Computed values

* tetragonal SiSn in I-4m2, no. 119, external pressure of 6 GPa: LDA volume 19.6 Å³ per atom
* MgS in P63mc, at 6 GPa: PBE volume 21.5 Å³ per atom [lab value: MgS (Fm-3m) at ambient pressure: volume = 17.61 Å³/atom (diffraction)]
* tetragonal LiBiCr4O8 in I-4m2, no. 119, +1.2% strain applied along the [100] axis: PBEsol largest spin moment on one atom 2.691 μB, energy relative to the unstrained cell 0.468 meV/atom, uniaxial stress, positive in tension 1.186 GPa
* orthorhombic HZO (HfZrO4) in Pmmn, no. 59: LDA (remark: doubtful: it includes the strain energy of another functional's geometry) formation energy -3.90 eV per atom